Calculated properties

We ran revTPSS on Mg2Pb (space group Fm-3m) and found that its cell volume per atom is 26.8 Å^3/atom. Measurements on it find a volume of 26.38 Å³/atom (293 K, diffraction).